tetragonal niobium nitride (NbN) (I4₁md, #109), -0.75% equibiaxial strain in (001) by PBE0@PBE → computed VBM–CBM gap 1.45 eV [observed: unstrained NbN (phase not stated): band gap 0 eV (a metal, no gap)]
Na2IBr (P4/mmm) by HSE06 → computed VBM–CBM gap 4.92 eV
monoclinic Ti₂ZrN₃ (C2/m, #12), -2.4% equibiaxial strain in (010) by PBEsol → computed VBM–CBM gap 0.00 eV
rock-salt gallium nitride, at 10 gigapascals by HSE06 → computed VBM–CBM gap 2.20 eV [observed: GaN (P63mc) at ambient pressure: band gap 3.39 eV (bulk)]
FeSi-type osmium monosilicide by PBEsol → computed VBM–CBM gap 0.51 eV [observed: band gap 0.34 eV (cubic)]
cubic calcium sulfate (CaSO₄) (F-43m, #216) by HSE06 → computed VBM–CBM gap 6.63 eV
SrMg2CdH8 (P-3m1) by PBE → computed VBM–CBM gap 1.79 eV
K2Na2H4SeS3 (Cm), +4.5% shear strain between [100] and [010] by PBE → computed VBM–CBM gap 2.76 eV
rutile hafnium oxide by HSE06@PBE → computed VBM–CBM gap 5.70 eV [observed: HfO2 (phase not stated): band gap 6.07 eV]
tetragonal InTlCu₂Se₄ (I-4, #82), +2.4% uniaxial deformation along [001] by HSE06 → computed VBM–CBM gap 0.00 eV
Yb (P63/mmc) by r2SCAN+D3(BJ) (remark: 4f levels left out) → computed VBM–CBM gap 0.00 eV [observed: Yb (Fm-3m): band gap 0 eV (a metal, no gap)]
SnHfSe₂Te₂, two-dimensional structure, isotropic in-plane strain of -1% by PBE → computed VBM–CBM gap 0.00 eV
tetragonal PbGeTi₂O₆ (I4mm, #107), -3% equibiaxial strain in (001) by HSE03 → computed VBM–CBM gap 2.83 eV
orthorhombic SnSi₂Ge₃ (Imm2, #44), -1% uniaxial deformation along [010] by GLLB-SC → computed VBM–CBM gap 0.57 eV
InB3N2P2 (Imm2) by PBE0@PBE → computed VBM–CBM gap 1.77 eV
monoclinic indium germanate, +3.6% biaxial strain in (010), no Poisson relaxation by HSE06@PBE → computed VBM–CBM gap 2.83 eV [observed: unstrained In2Ge2O7 (C2/m): band gap 4.43 eV]
ZnGeS2 (P4mm) by LDA → computed VBM–CBM gap 0.00 eV
Cs2PtGe2 (P-3m1) by MS2 → computed VBM–CBM gap 0.35 eV
orthorhombic Cs₂Te₃ (Cmc2₁, #36) by HSE06@PBE → computed VBM–CBM gap 0.96 eV
rhombohedral ordered Na₀.₅Li₀.₅NbO₃ (R3, #146) by HSE06@PBE → computed VBM–CBM gap 5.07 eV
tetragonal MgSnO₂ (P4mm, #99), at 4 gigapascals by PBE0@PBE → computed VBM–CBM gap 2.22 eV
hexagonal Ge₂Bi₂Te₅ (P-3m1, #164), -0.5% equibiaxial strain in (0001) by HSE06@PBE → computed VBM–CBM gap 0.99 eV
monoclinic Ni₅Pd₃Si₈ (Pm, #6), +3% equibiaxial strain in (010) by PBE → computed VBM–CBM gap 0.00 eV
hexagonal ordered Na₀.₅Li₀.₅BaAs (P-62m, #189), +3% equibiaxial strain in (10-10) by HSE06@PBE → computed VBM–CBM gap 1.46 eV
TaVS5 (Cmcm), at 6 GPa by r2SCAN → computed VBM–CBM gap 0.00 eV
tetragonal ordered TlTa₀.₅Nb₀.₅O₃ (P4/mmm, #123), +3% uniaxial deformation along [110] by HSE06 → computed VBM–CBM gap 0.57 eV
tetragonal ordered Ba₀.₅Sr₀.₅TiO₃ (P4mm, #99), +1.6% biaxial strain in (001), no Poisson relaxation by LDA+SOC → computed VBM–CBM gap 1.72 eV [observed: Ba0.5Sr0.5TiO3 (alloy, Pm-3m): optical gap 3.2 eV (film, spin-coated at 8000 rpm on Si, annealed at 850 C, Tauc plot from reflectance)]
cubic MoV₄Nb (F-43m, #216) by r2SCAN → computed VBM–CBM gap 0.00 eV
trigonal CuScS₂ (P3m1, #156), at 1.5 gigapascals by GW (G0W0@LDA) → computed VBM–CBM gap 1.86 eV [observed: CuScS2 (P3m1) at ambient pressure: band gap 2.05 eV (powder, diffuse reflection spectroscopy)]
Bi2Te2Se (R-3m), -4.5% biaxial strain in the (0001) plane, other dimensions held by LDA (remark: doubtful: the gap is so narrow that the bands may be crossed or inverted) → computed VBM–CBM gap 0.09 eV [observed: unstrained Bi2Te2Se (kawazulite, rhombohedral tetradymite-type, R-3m): band gap 0.3 eV (single crystal, 295 K, infrared reflectance with Kramers-Kronig analysis)]
cubic ZrLu₃N₄ (Pm-3m, #221) by PBEsol → computed VBM–CBM gap 0.00 eV
rhombohedral In₃ScO₆ (R32, #155), R32 chemical order, 50% hetero-pairs by WC → computed VBM–CBM gap 1.75 eV